{"compound": "InGaTe2", "space_group": "P63mc", "method": "HSEsol", "computed band gap [eV]": 0.87}
{"compound": "ZnGaAsS", "space_group": "Pmm2, No. 25", "method": "DFT (r2SCAN)", "computed band gap [eV]": 1.14}
{"compound": "LiBeSb", "space_group": "P63mc, No. 186", "method": "hybrid DFT (HSE06)", "computed band gap [eV]": 1.32}
{"compound": "half-Heusler LiZnP", "lab value": "band gap = 2.04 eV (optical measurement at room temperature)", "method": "hybrid DFT (HSE06)", "computed band gap [eV]": 1.88}